We ran r2SCAN meta-GGA on Ag2HgGeSSe3 in Cm and found that its lowest optical-branch frequency at the BZ center (negative for an imaginary mode) is 17.88 cm^-1.
When InCl (indium chloride) in Cmcm (+1.5% biaxial strain in the (001) plane) is calculated with DFT (PBEsol), the lowest optical-branch frequency at the BZ center (negative for an imaginary mode) is 24.30 cm^-1.
When intermetallic Zr3RuAl3Sn2 in P-62m is calculated with rev-vdW-DF2, the density of states N(E) averaged over approximately EF ± 0.2 eV is 0.624 states/eV per atom.
When ordered Ga0.5Al0.5N in R3m is calculated with DFT (PBEsol), the V/N is 11 A^3/atom.
When Hf3STe5 in P3m1 is calculated with rVV10 (remark: without LO-TO splitting), the top zone-centre optical mode is 251 cm^-1.
When Ge2C in I-4m2 is calculated with r2SCAN meta-GGA, the length of lattice vector a is 3.479 angstrom, the c is 14.93 angstrom, the ρ is 5.782 g/cm^3, the average nearest-neighbor distance is 2.097 angstrom and the average distance d_avg from Ge to the 2 nearest atoms is 2.124 angstrom.
We ran r2SCAN meta-GGA on KTlS2 in P-6m2 and found that its me* is 0.34 m0.
We ran TPSS on intermetallic YScAgIn in F-43m and found that its calculated band gap is 0.0 eV.
We ran SCAN+rVV10 on intermetallic TiAuZn2 in F-43m (on the lattice of TiPdZn2) and found that its density of states N(E) averaged over approximately EF ± 0.2 eV is 0.413 states/eV per atom and its ⟨vF⟩ is 4.623 10⁵ m/s.
When intermetallic TiAu4 in I4/m is calculated with HISS, the density of states N(E) averaged over approximately EF ± 0.2 eV is 0.306 states/eV per atom.
When Ti2Rh4Ni2B in I4/mmm is calculated with r2SCAN meta-GGA, the length of lattice vector a is 5.547 angstrom, the c is 7.374 angstrom, the ρ is 9.302 g/cm^3 and the average nearest-neighbor distance is 2.136 angstrom.
When Sr3PbSe4 in Pmmm is calculated with DFT (PBEsol), the V/N is 29 A^3/atom.
We ran r2SCAN meta-GGA on intermetallic MgLaPd2Al in I-4m2 (remark: without LO-TO splitting) and found that its top zone-centre optical mode is 303 cm^-1.
We ran HSE06 hybrid DFT on Li2LaAgI6 in P-3m1 and found that its ΔEf is -1.3 eV/atom.
We ran TASK on TiSiO4 in Cmmm and found that its me* is 1.05 m0.
We ran DFT (PBEsol) on Au4Ca4As3P in Cm and found that its G_VRH is 34.23 GPa, its Young's modulus (Voigt–Reuss–Hill average) is 87.70 GPa, its highest zone-center phonon frequency of the computed cell is 291.7 cm^-1, its E_mix (ref. CaAuAs and CaAuP, both P63mc) is 2.892 meV/atom, its Poisson's ratio νH in the Hill approximation is 0.281 and its longitudinal wave velocity of the polycrystalline aggregate is 3.796 km s⁻¹.
We ran rMS-RPBEl on MgAu2Sn in Pm and found that its density of states N(E) averaged over approximately EF ± 0.2 eV is 0.332 states/eV per atom and its ⟨vF⟩ is 8.735 10⁵ m/s.
When W3S8O in Cmmm (at 4 GPa) is calculated with DFT (PBEsol), the lowest optical-branch frequency at the BZ center (negative for an imaginary mode) is -429.2 cm^-1.
We ran r²SCAN+SOC on Nb7Cu in P4/mmm and found that its V/N is 17 A^3/atom.
We ran r2SCAN meta-GGA on HfTaAl2 in Cmmm and found that its ΔEf is -0.3 eV/atom.
We ran PET-MAD-S 1.6+D3(BJ) (machine-learned potential) on HgCd5Se2Te4 in C2 and found that its G_VRH is 12.69 GPa, its Young's modulus (Voigt–Reuss–Hill average) is 34.64 GPa, its highest zone-center phonon frequency of the computed cell is 170.8 cm^-1, its E_mix (ref. Hg3SeTe2 and Cd3SeTe2, both I-4m2) is 4.200 meV/atom, its Poisson's ratio νH in the Hill approximation is 0.365 and its longitudinal wave velocity of the polycrystalline aggregate is 3.129 km s⁻¹.
When intermetallic TiCuAl5 in P4/mmm is calculated with PET-OMat-S (machine-learned potential), the ΔEf is -0.2 eV/atom.
When Si2CN4 in Aea2 is calculated with MS0, the calculated min. direct gap is 5.093 eV.
When HfTiMoPt in I4/mmm is calculated with AM05, the calculated band gap is 0.0 eV.
When CuPtPS2 in Cmc2_1 is calculated with AM05 (remark: doubtful: it includes the strain energy of another functional's geometry), the ΔEf is -0.5 eV/atom.
When Ca2AuO2Br in R-3m (-4.5% biaxial strain in the (0001) plane, other dimensions held) is calculated with r²SCAN+D3(BJ), the mean high-frequency relative permittivity is 4.317, the direction-averaged n(0) is 2.078 and the extraordinary minus ordinary refractive index is -0.091.
When intermetallic TaCo3Al2 in P4/mmm is calculated with r2SCAN meta-GGA, the V/N is 12 A^3/atom.
When ordered Mg0.5Zn0.5O in Pmmn (+3% biaxial strain in the (100) plane) is calculated with MN12-SX, the calculated band gap is 4.1 eV. When Mg0.5Zn0.5O (alloy, P63mc) is measured, the band gap is 4.5 eV (film).
When LiGaSeS in I212121 is calculated with SevenNet-l3i5+D3(BJ) (machine-learned potential), the G_VRH is 18.01 GPa, the Young's modulus (Voigt–Reuss–Hill average) is 47.43 GPa, the highest zone-center phonon frequency of the computed cell is 401.1 cm^-1, the E_mix (ref. LiGaS2 and LiGaSe2, both I-42d) is 3.351 meV/atom, the Poisson's ratio νH in the Hill approximation is 0.317 and the longitudinal wave velocity of the polycrystalline aggregate is 4.248 km s⁻¹.
We ran DFT (PBEsol) on SrCaSn2O6 (strontium calcium tin oxide) in Amm2 and found that its shear sound speed (polycrystalline) is 3.433 km s⁻¹ and its Debye temperature from elastic wave velocities is 488.5 K.
When intermetallic CrRh2Sn in I4/mmm is calculated with MS0, the ΔEf is -0.5 eV/atom.
When ordered Pt3Te1.5Se0.5 in R3 is calculated with HSE06 hybrid DFT (remark: without LO-TO splitting), the top zone-centre optical mode is 191 cm^-1.